DFT results

## SiC (silicon carbide) in Cmmm, at 3 GPa
HSE06+D3(BJ) results
atomic volume: 13.8 Å³/atom
lab value: SiC (24-layer polytype, R3m) at ambient pressure: volume 10.37 Å³/atom (diffraction)

## zinc-blende magnesium selenide in F-43m, +1.5% biaxial strain parallel to (001)
vdW-DF results
atomic volume: 28.5 Å³/atom

## Ga$_2$Al$_2$As$_3$Sb in Cmm2, +2% [010] uniaxial strain
MACE-MPA-0 (machine-learned potential) results
atomic volume: 25.2 Å³/atom

## gamma-gallium selenide in R3m
DFT (LDA) results
atomic volume: 23.5 Å³/atom
lab value: GaSe (P63/mmc): volume 24.13 Å³/atom (diffraction)

## TiAl3-type TaNi$_3$, -1.2% biaxial strain parallel to (001)
EAM (force field) results
atomic volume: 11.7 Å³/atom
lab value: unstrained TaNi3 (I4/mmm): volume 12.26 Å³/atom (diffraction)

## Y3RuAl3Si2 in P-62m
SevenNet-0 (machine-learned potential) results
atomic volume: 19.5 Å³/atom

## Ba$_2$Ca$_2$SiGeS$_8$ in Pm
MACE-MPA-0 (machine-learned potential) results
atomic volume: 25.9 Å³/atom

## Cd$_3$Zn$_2$S$_4$Se in R3m, -1% [11-20] uniaxial strain
Stillinger-Weber (force field) results
atomic volume: 23.0 Å³/atom

## HgGa$_2$PbBr$_4$ in C2/m
hybrid DFT (HSE06) results
atomic volume: 33.6 Å³/atom

## D019 Ni$_3$Sn, +1.2% [1-100] uniaxial strain
hybrid DFT (HSE06) results
atomic volume: 12.5 Å³/atom
lab value: unstrained Ni3Sn (P63/mmc): volume 12.89 Å³/atom (diffraction)

## Mg$_2$AsP$_7$ in P1, -1% biaxial strain parallel to (001)
hybrid DFT (HSE06) results
atomic volume: 19.8 Å³/atom

## Al4Se3O2 in C2/m
DFT (PBEsol) results
atomic volume: 16.1 Å³/atom

## GeI$_2$ (germanium diiodide) in P3m1
r²SCAN+rVV10 results
atomic volume: 35.5 Å³/atom
lab value: GeI2 (P-6m2): volume 32.94 Å³/atom (diffraction)

## La6In2NO in Fm-3m
DFT (PBEsol) results
atomic volume: 25.5 Å³/atom

## ScAlN2 in P3m1, -1.6% biaxial strain in the (0001) plane
PET-OMAD-S (machine-learned potential) results
atomic volume: 12.1 Å³/atom

## MgBeSn$_2$P$_2$As$_2$ in P1
PET-OMat-S (machine-learned potential) results
atomic volume: 24.0 Å³/atom